Calculated properties

Nb4AlC3 in P63/mmc / r2SCAN meta-GGA / cell length a: 3.142 Å / unit-cell parameter c: 24.26 Å; vs observed: a = 3.13, c = 24.121 Å (powder, X-ray diffraction)